Computed values

tungsten ruthenium nitride (WRu3N4) [P3m1] by MS0 → atomic volume 11.1 Å³ per atom
InB3As4 [Cm] by r2SCAN meta-GGA → atomic volume 16.9 Å³ per atom
yttrium aluminum silicide (Y2AlSi2) [Immm] by DFT-LDA → atomic volume 19.3 Å³ per atom [experimental value: volume = 20.17 Å³/atom (diffraction)]
lead oxide (PbO) [Imm2], -0.8% biaxial strain in the (001) plane by TPSS → atomic volume 19.5 Å³ per atom [experimental value: unstrained PbO (P4/nmm): volume = 19.67 Å³/atom (182 K, diffraction)]
Al4P3Sb [R3m], -1.2% uniaxial strain along [0001] by r2SCAN meta-GGA → atomic volume 22.4 Å³ per atom
NPSr3 [Cm] by DFT (PBEsol) → atomic volume 26.7 Å³ per atom
AlAs3N3P [P3m1] by DFT (PBEsol) → atomic volume 16.8 Å³ per atom
TiSe [P63/mmc], +0.5% uniaxial strain along [0001] by PBEsol+D3(BJ) → atomic volume 15.8 Å³ per atom [experimental value: unstrained TiSe (P63/mmc): volume = 17.06 Å³/atom (diffraction)]
beryllium zinc telluride (BeZn5Te6) [P3m1] by r2SCAN meta-GGA → atomic volume 27.6 Å³ per atom
Cd5SSe4 [I-4m2] by DFT-LDA → atomic volume 26.9 Å³ per atom
CaRhF6 [R-3] by r2SCAN meta-GGA → atomic volume 14.6 Å³ per atom
Hf2N2Se [P-3m1] by r2SCAN meta-GGA → atomic volume 14.9 Å³ per atom
Au4In7Pd [P-43m] by DFT (PBEsol) → atomic volume 22.4 Å³ per atom
TaNbCN [Pmma] by r2SCAN meta-GGA → atomic volume 10.9 Å³ per atom
Pt3Au2Cu [P-3m1] by MACE-MPA-0 (machine-learned potential) → atomic volume 15.8 Å³ per atom
AsCo4Ni4P3 [I4mm] by MACE-MPA-0 (machine-learned potential) → atomic volume 11.5 Å³ per atom